Compound & Symmetry & System & Theory & Remark & Result & measured \\
\hline
Ba2InGaO5 & Ima2 & - & PBEsol & - & mean electronic relative permittivity 4.390; long-wavelength refractive index (mean over directions) 2.095 & - \\
MgHg$_{2}$S$_{3}$ & Cmc2$_{1}$ & - & PBEsol & doubtful & mean electronic relative permittivity 7.333; mean lattice thermal conductivity at 300 K 1.096 W/(m K); mean lattice thermal conductivity at 300 K with a single isotope of each element 1.101 W/(m K); long-wavelength refractive index (mean over directions) 2.708 & - \\
BeCdSi$_{2}$P$_{4}$ & I$\bar{4}$ & - & PBEsol & - & mean electronic relative permittivity 10.75; long-wavelength refractive index (mean over directions) 3.278 & - \\
ZnCdP4 & Pc & +3% shear strain between [010] and [001] & r2SCAN+D4 & - & mean electronic relative permittivity 8.968; long-wavelength refractive index (mean over directions) 2.995 & - \\
Rh$_{4}$SbAs$_{3}$Se$_{4}$ & R3 & - & PBEsol & doubtful & mean electronic relative permittivity 21.88; long-wavelength refractive index (mean over directions) 4.678 & - \\
SrIn$_{2}$SnO$_{6}$ & R3 & - & PBEsol & - & mean electronic relative permittivity 4.637; long-wavelength refractive index (mean over directions) 2.153 & - \\
Cs2KRbAgAuP2 & P1 & - & r²SCAN & doubtful & mean electronic relative permittivity 6.059; long-wavelength refractive index (mean over directions) 2.461 & - \\
rhombohedral LaGaO$_{3}$ & - & - & PBEsol & - & mean electronic relative permittivity 5.052; long-wavelength refractive index (mean over directions) 2.248; birefringence (extraordinary less ordinary index) -0.061 & - \\
Li$_{2}$PdF$_{3}$Cl & Amm2 & - & r²SCAN & doubtful & mean electronic relative permittivity 3.277; long-wavelength refractive index (mean over directions) 1.810 & - \\
Ba$_{3}$SrZn$_{4}$O$_{8}$ & Pm & - & r²SCAN & - & mean electronic relative permittivity 4.069; long-wavelength refractive index (mean over directions) 2.017 & - \\
LuF$_{3}$ & Pm$\bar{3}$m & initial space group: Pm-3m & r²SCAN & - & mean electronic relative permittivity 1.942; long-wavelength refractive index (mean over directions) 1.394; birefringence (extraordinary less ordinary index) 0.000 & LuF3 (Pnma): electronic permittivity = 2.367 (along b, 295 K, polarized infrared reflectance), refractive index = 1.525 (at 589 nm) \\
Sr2LaYAg2Se6 & Cm & - & PBEsol & doubtful & mean electronic relative permittivity 8.186; long-wavelength refractive index (mean over directions) 2.861 & - \\
MgSiPSb & Cc & - & PBEsol & doubtful & mean electronic relative permittivity 11.61; long-wavelength refractive index (mean over directions) 3.407 & - \\
YAgGe2S4 & P2/m & - & r²SCAN & doubtful & mean electronic relative permittivity 11.99; long-wavelength refractive index (mean over directions) 3.462 & - \\
Ca$_{2}$MgPAs & Cmc2$_{1}$ & - & PBEsol & - & mean electronic relative permittivity 8.764; long-wavelength refractive index (mean over directions) 2.961 & - \\
CuAlCl$_{4}$ & C2 & - & PBEsol+D3(BJ)-ATM & - & mean electronic relative permittivity 3.367; long-wavelength refractive index (mean over directions) 1.835 & - \\
KLiCdO$_{2}$ & P3m1 & - & PBEsol & doubtful & mean electronic relative permittivity 4.128; long-wavelength refractive index (mean over directions) 2.032 & - \\
Ca$_{2}$SF$_{2}$ & I4/mmm & - & r2SCAN+D4 & - & mean electronic relative permittivity 3.613; long-wavelength refractive index (mean over directions) 1.901; birefringence (extraordinary less ordinary index) -0.156 & - \\
MgZn$_{3}$Te$_{4}$ & P$\bar{4}$3m & (110) plane strained biaxially by +1.5% & PBEsol & doubtful & mean electronic relative permittivity 8.168; long-wavelength refractive index (mean over directions) 2.858 & - \\
CsRb$_{3}$Au$_{2}$HCl & Pm & - & PBEsol & - & mean electronic relative permittivity 3.481; long-wavelength refractive index (mean over directions) 1.866 & - \\
Ba$_{4}$N$_{2}$HI & R$\bar{3}$m & +1.5% [0001] uniaxial strain & PBEsol & doubtful & mean electronic relative permittivity 6.564; long-wavelength refractive index (mean over directions) 2.562 & - \\
In$_{2}$B$_{3}$N$_{5}$ & I$\bar{4}$m2 & - & PBEsol & doubtful & mean electronic relative permittivity 8.210; long-wavelength refractive index (mean over directions) 2.865 & - \\
MgZn$_{4}$Te$_{5}$ & I$\bar{4}$ & - & r²SCAN & - & mean electronic relative permittivity 7.151; long-wavelength refractive index (mean over directions) 2.674; birefringence (extraordinary less ordinary index) -0.001 & - \\
CaBi$_{2}$O$_{4}$ & C2/m & - & r²SCAN & - & mean electronic relative permittivity 4.580; long-wavelength refractive index (mean over directions) 2.140 & - \\